When trigonal Co-Ag-Al compound Co<sub>5</sub>Ag<sub>6</sub>Al in P3m1 is calculated with PET-OMat-S (machine-learned potential), the volume is 14.9 Å³ per atom.
We ran WC on orthorhombic Ni-Au-Cu-Sn compound Ni<sub>4</sub>AuCuSn<sub>2</sub> in Amm2 (under uniaxial strain of +1% in the [100] direction, other dimensions fixed) and found that its electronic density of states near the Fermi level (within about 0.2 eV) is 0.596 states/eV per atom.
We ran rev-vdW-DF2 on tetragonal SrSnO<sub>2</sub> (strontium tin oxide) in P4mm and found that its calculated energy gap is 1.09 eV.
Measurements on WO3 (yellow, P21/c) find a formation enthalpy of -840 kJ/mol (298 K). We ran PBE on tetragonal WO<sub>3</sub> (tungsten oxide) in P-42<sub>1</sub>m and found that its formation energy from the elements is -2.17 eV atom⁻¹.
When tetragonal PbGeSi<sub>14</sub> in P-42m (+2% biaxial (100) strain at constant perpendicular cell length) is calculated with PBEsol, the nearest-neighbor distance averaged over all atoms is 2.410 angstrom, the minimum first-shell coordination distance d<sub>min</sub> of Ge is 2.416 angstrom and the distance from germanium to the furthest atom in its first coordination sphere is 2.416 angstrom.
When trigonal TiCrN<sub>2</sub> (titanium chromium nitride) in P-3m1 (-1% biaxial strain parallel to (0001)) is calculated with PET-OMat-S (machine-learned potential), the volume is 9.1 Å³ per atom.
In the lab, ZnTe (cubic, F-43m) shows a band gap of 2.28 eV (300 K, direct). When ZnTe in P63mc is calculated with HSE06@PBE, the calculated energy gap is 1.93 eV.
We ran PBE+U on trigonal Ag<sub>2</sub>CrF<sub>6</sub> (silver chromium fluoride) in P-3m1 and found that its volume is 14.8 Å³ per atom.
When cubic AlCNi<sub>3</sub> in Pm-3m is calculated with r2SCAN, the volume is 10.5 Å³ per atom.
When trigonal W-Cr compound W<sub>2</sub>Cr in P-3m1 is calculated with PBE (remark: doubtful), the avg. Fermi velocity v<sub>F</sub> is 4.646 10⁵ m/s.
Experimentally, unstrained MgS (Fm-3m) has a volume of 17.61 Å³/atom (diffraction). We ran LDA on hexagonal MgS (magnesium sulfide) in P6<sub>3</sub>mc (+2% biaxial strain parallel to (0001)) and found that its volume is 22.8 Å³ per atom.
When orthorhombic ordered Sn<sub>0.5</sub>Si<sub>0.5</sub>O<sub>2</sub> in Pmn2<sub>1</sub> is calculated with PBE, the distance from silicon to the furthest atom in its first coordination sphere is 1.921 angstrom.
In the lab, unstrained GeTe (Fm-3m) shows a volume of 27.16 Å³/atom (diffraction). We ran PET-MAD-S 1.6 (machine-learned potential) on α-GeTe in R3m (-1.2% uniaxial strain along [0001]) and found that its volume is 27.6 Å³ per atom.
We ran r2SCAN+D3(BJ) on Cd4S2SeTe in P3m1 (P3m1 order with 20% unlike pairs) (remark: doubtful: it includes the strain energy of another functional's geometry) and found that its energy relative to the P3m1 ordering with 40% unlike pairs is -1.747 meV atom⁻¹.
When cubic Li<sub>2</sub>Ni<sub>3</sub>Si (lithium nickel silicide) in P4<sub>3</sub>32 is calculated with PBE, the largest local magnetic moment (spin contribution) is 0.000 Bohr magnetons.
We ran PBE+U on monoclinic Zn<sub>2</sub>V<sub>3</sub>FeO<sub>8</sub> (zinc vanadium iron oxide) in C2/m and found that its largest local magnetic moment (spin contribution) is 4.280 Bohr magnetons.
When hexagonal K<sub>3</sub>Cl<sub>2</sub>Br in P-6m2 (P-6m2-type order, 38% pairs of dissimilar atoms) is calculated with PBE, the volume is 33.9 Å³ per atom.
When tetragonal ZnSnO<sub>2</sub> (zinc tin oxide) in P4mm (at p = 1 GPa) is calculated with LDA, the volume is 15.4 Å³ per atom.
We ran PBE on B2PSb in P3m1 and found that its volume is 15.0 Å³ per atom.
When an atomically thin sheet of HfSnMoS<sub>6</sub> (hafnium tin molybdenum sulfide) is calculated with HSE06 (remark: doubtful: the step to a band edge, which was taken from another method's bands, may not hold here), the CBM depth below vacuum is 5.48 eV.
When rhombohedral Pt-Cu-Al compound PtCu<sub>4</sub>Al<sub>2</sub> in R3m (under uniaxial strain of +1.6% in the [0001] direction, other dimensions fixed) is calculated with PBE, the electronic density of states near the Fermi level (within about 0.2 eV) is 0.338 states/eV per atom, the total energy per atom referenced to zero strain is 2.486 meV atom⁻¹ and the uniaxial stress (tension positive) is 3.467 GPa.
When tetragonal ScYAl<sub>2</sub>O<sub>6</sub> (scandium yttrium aluminum oxide) in P4/mmm is calculated with PBEsol, the harmonic average of the effective mass of holes over crystal directions is 0.683 mₑ, the arithmetic mean of the Voigt and Reuss shear moduli is 137.7 GPa, the Hill Young's modulus E<sub>H</sub> is 340.5 GPa, the elastic stiffness c11 is 407.0 GPa and the elastic stiffness c12 is 122.7 GPa.
When tetragonal ThGeS in I4/mmm is calculated with r2SCAN (remark: doubtful), the electronic density of states near the Fermi level (within about 0.2 eV) is 0.196 states/eV per atom.
We ran PBE+U on monoclinic LiCo<sub>2</sub>VO<sub>6</sub> (lithium cobalt vanadium oxide) in C2/m and found that its largest local magnetic moment (spin contribution) is 0.000 Bohr magnetons.
When NbMoN2 in P-3m1 (+3% biaxial strain in the (11-20) plane) is calculated with PBEsol, the ε<sub>⊥</sub> (normal to the (11-20) plane) is -2.183 %.
Experimentally, MnFeAs (P4/nmm) has an ordered moment of 3.6 μB (tetragonal, for Mn, 290 K). We ran PBEsol on MnFeAs in P4/nmm and found that its electronic density of states near the Fermi level (within about 0.4 eV) is 0.780 states/eV per atom and its largest local magnetic moment (spin contribution) is 3.132 Bohr magnetons.
In experiments on SiO2 (P3221), the volume is 12.55 Å³/atom (diffraction). We ran PBE on alpha-quartz SiO2 in P3221 and found that its volume is 13.0 Å³ per atom.
When rhombohedral Hf<sub>2</sub>CSi in R-3m (-2% biaxial strain parallel to (0001)) is calculated with SevenNet-0 (machine-learned potential), the volume is 15.5 Å³ per atom.
When rhombohedral AlGaO<sub>3</sub> (aluminum gallium oxide) in R3c (+2% biaxial (11-20) strain at constant perpendicular cell length) is calculated with MACE-MPA-0 (machine-learned potential), the total energy per atom referenced to zero strain is 11.07 meV atom⁻¹ and the average in-plane stress (σ<sub>xx</sub> + σ<sub>yy</sub>)/2 (tensile > 0) is 9.052 GPa.
When an atomically thin sheet of CdF<sub>2</sub> (cadmium fluoride) (+0.8% uniaxial strain along the shortest lattice vector) is calculated with r2SCAN, the average electron effective mass is 0.54 mₑ.
We ran PBEsol on monoclinic TiSnO<sub>4</sub> (titanium tin oxide) in C2 (remark: doubtful) and found that its mean bond length between the Ti site and its 4 nearest neighbours is 1.804 angstrom.
We ran PBEsol on monoclinic ordered LiTa<sub>0.5</sub>Nb<sub>0.5</sub>O<sub>3</sub> in C2 (-2% axial strain in the [010] direction) and found that its distance from niobium to the furthest atom in its first coordination sphere is 2.014 angstrom and its avg. transverse strain ε<sub>T</sub> is 0.232 %.